Calculated properties

HgKF₃ (R3m) by DFT (r2SCAN) => atomic volume 19 Å3/atom [observed: HgKF3 (Cmmm): volume 17.15 Å³/atom (diffraction)]
CuPN₂ (R3̄m) by DFT (r2SCAN) => atomic volume 9 Å3/atom
HfLi₂N₂ (P3̄m1) by DFT (r2SCAN) => atomic volume 10 Å3/atom
GaPt₃Pd₂ (C2/m) by DFT (r2SCAN) => atomic volume 15 Å3/atom
thorium oxysulfide (P4/nmm) by DFT (r2SCAN) => atomic volume 18 Å3/atom [observed: volume 17.66 Å³/atom (diffraction)]
L12 Ir₃Zr (Pm3̄m) by DFT (r2SCAN) => atomic volume 15 Å3/atom [observed: volume 15.29 Å³/atom (diffraction)]
YCsO₂ (P6₃/mmc) by r2SCAN+rVV10 => atomic volume 18 Å3/atom
HfNF (Pbcm) by DFT (r2SCAN) => atomic volume 13 Å3/atom
CuLa (Pm3̄m) by DFT (r2SCAN) => atomic volume 24 Å3/atom
Li2MgO2 (P-3m1) by BEEF-vdW => atomic volume 9 Å3/atom
Pt₂Re (I4/mmm) by DFT-PBE => atomic volume 15 Å3/atom
SnHf₃B (Pm3̄m) by r2SCAN+rVV10 => atomic volume 19 Å3/atom
Nb30Al6Sn18O (P-62m), no spin by DFT (r2SCAN) => atomic volume 18 Å3/atom
Nb₃P₄S₃ (Im3̄m) by DFT (r2SCAN) => atomic volume 17 Å3/atom
zircon-type ZrSiO₄ by DFT (r2SCAN) => atomic volume 11 Å3/atom [observed: volume 10.88 Å³/atom (diffraction)]
Cu₃Mg₅Sb₅ (I4̄m2) by DFT (r2SCAN) => atomic volume 22 Å3/atom
YCaSi₄N₇ (P6₃) by DFT (r2SCAN) => atomic volume 12 Å3/atom
AuLa (Pm3̄m) by DFT-PBE => atomic volume 27 Å3/atom
Cd₄SF₆ (Fd3̄m) by DFT (r2SCAN) => atomic volume 16 Å3/atom
SnPt₂Cs (R3̄m) by DFT-PBE => atomic volume 31 Å3/atom
La2I3Br3 (P-6) by r2SCAN+rVV10 => atomic volume 35 Å3/atom
rubidium hydroxide (Pnma) by DFT (r2SCAN) => atomic volume 17 Å3/atom
IrLuGe₂ (Immm) by DFT (r2SCAN) => atomic volume 18 Å3/atom
SnO2 (P-3m1) by rev-vdW-DF2 => atomic volume 14 Å3/atom [observed: SnO2 (P42/mnm): volume 11.91 Å³/atom (diffraction)]